Calculated properties

| formula | space group | system | theory | remark | result | expt. |
|---|---|---|---|---|---|---|
| Li1 Mg1 | P-6m2, #187 | on the lattice of LiCd | PBE | - | mean nearest-neighbour distance 2.991 Å; mean distance between the magnesium site and the 12 closest atoms 3.045 Å | - |
| Na3As (sodium arsenide) | P63/mmc, #194 | - | r2SCAN | - | volume 24.5 Å³ per atom | volume = 25.17 Å³/atom (diffraction) |
| Li2AgPd | Fm-3m | - | LDA | - | Poisson's ratio (Voigt–Reuss–Hill average) 0.377 | - |
| Ni2 Th1 | Fd-3m, #227 | - | r2SCAN | - | theoretical density 12.05 g/cc; mean nearest-neighbour distance 2.720 Å; a-axis lattice constant 7.275 Å; mean distance between the nickel site and the 6 closest atoms 2.572 Å | - |
| Cd1 S1 Se1 Sn1 | Pmm2, #25 | - | PBE | without LO-TO splitting | highest-frequency Γ mode without LO–TO splitting 211 cm⁻¹ | - |
| RuSi (ruthenium monosilicide) | P213, #198 | on the lattice of NiSi | PBE | - | calculated direct gap E_g,dir 0.298 eV | unstrained RuSi (P213): band gap = 0.26 eV (electrical transport) |
| Ba1 Ca1 Cl2 F2 | R-3m, #166 | at 1 GPa | PBE | - | harmonic mean of the directional hole effective masses 4.088 m0 | - |
| Al2NP | P3m1 | -2.4% biaxial strain in the (0001) plane | RPBE | - | volume 15.1 Å³ per atom | - |
| rock salt scandium antimonide | - | - | r2SCAN | - | electronic density of states near the Fermi level (within about 0.2 eV) 0.144 states/eV per atom | - |
| wurtzite InP | P63mc | - | revPBE+D3(BJ) | - | elastic tensor component C33 131.7 GPa; elastic tensor component C44 24.83 GPa | - |
| CdPbSe2 | R-3m | - | PBEsol | - | theoretical density 7.849 g/cc; mean nearest-neighbour distance 2.888 Å; a-axis lattice constant 4.156 Å; c-axis length 20.26 Å; mean distance between the cadmium site and the 6 closest atoms 2.839 Å | - |
| baddeleyite-type hafnium dioxide | - | +1% biaxial strain in the (001) plane | PW91 | - | volume 11.9 Å³ per atom | unstrained HfO2 (P21/c): volume = 11.53 Å³/atom (diffraction) |
| B1 La1 Pt3 | P6/mmm, #191 | - | r2SCAN | - | electronic density of states near the Fermi level (within about 0.2 eV) 0.391 states/eV per atom | - |
| O8 Ru3 Ti1 | C2/m, #12 | - | MACE-MPA-0 (machine-learned potential) | - | isotropic shear modulus μ (Hill approximation) 64.21 GPa; VRH Young's modulus 175.2 GPa; Poisson's ratio (Voigt–Reuss–Hill average) 0.364; v_L (polycrystal) 7.037 km s⁻¹; S-wave velocity of the polycrystalline material 3.252 km s⁻¹; Debye characteristic temperature from elastic data 491.6 K | - |
| YNb | Pm-3m | - | PBE | - | electronic density of states near the Fermi level (within about 0.2 eV) 1.931 states/eV per atom; avg. Fermi velocity v_F 3.679 10⁵ m/s; relative energy vs. the Cm polymorph 288.1 meV/atom | - |
| Bi1 N2 Th2 | I4/mmm, #139 | - | r2SCAN | - | volume 23.4 Å³ per atom | volume = 22.62 Å³/atom (diffraction) |
| face-centered cubic copper | - | - | EAM (force field) | - | isotropic shear modulus μ (Hill approximation) 47.96 GPa; VRH Young's modulus 128.9 GPa; elastic tensor component C11 170.0 GPa; elastic tensor component C12 121.8 GPa; elastic tensor component C44 75.81 GPa | shear modulus = 46 GPa (298 K, annealed), Young's modulus = 117 GPa (hard temper), C11 = 168.4 GPa (single crystal, 300 K, adiabatic), C12 = 121.4 GPa (A1, single crystal, 298 K, adiabatic), C44 = 75.3 GPa (cubic, single crystal, 298 K, adiabatic) |
| ordered Mg0.6Zn0.4Se | C2/m, #12 | - | MACE-MPA-0 (machine-learned potential) | - | lowest optical-branch frequency at the BZ center (negative for an imaginary mode) 32.35 cm⁻¹ | - |
| C1 Hf2 N4 Ti3 | R3m, #160 | +0.75% shear strain between [0001] and [1-100] | PBE | - | electronic density of states near the Fermi level (within about 0.2 eV) 0.354 states/eV per atom; ΔE vs. the undeformed cell 0.357 meV/atom; shear stress component 1.438 GPa | - |
| KTaO3 (potassium tantalum oxide) | Pm-3m, #221 | -3.6% biaxial strain in the (001) plane | GW (G₀W₀@LDA) | - | calculated band-gap energy 3.73 eV | KTaO3 (Pm-3m): band gap = 3.5 eV (n-type) |
| MgZnO2 | R3m | -1.2% biaxial strain in the (0001) plane | PET-OMAD-S (machine-learned potential) | - | ΔE vs. the undeformed cell 2.687 meV/atom; average in-plane stress (σ_xx + σ_yy)/2 (tensile > 0) -3.013 GPa | - |
| Al2 Ga1 In1 N4 | P-42m, #111 | +6.75% shear strain between [110] and [001] | PBEsol | - | effective mass of electrons 0.20 m0 | - |
| Ag1 As1 Eu1 | P63/mmc, #194 | - | PBEsol | - | volume 22.3 Å³ per atom | volume = 23.86 Å³/atom (diffraction) |
| SrZrAs2 | R-3m | - | PBEsol | - | ΔE_f -1.17 eV per atom | - |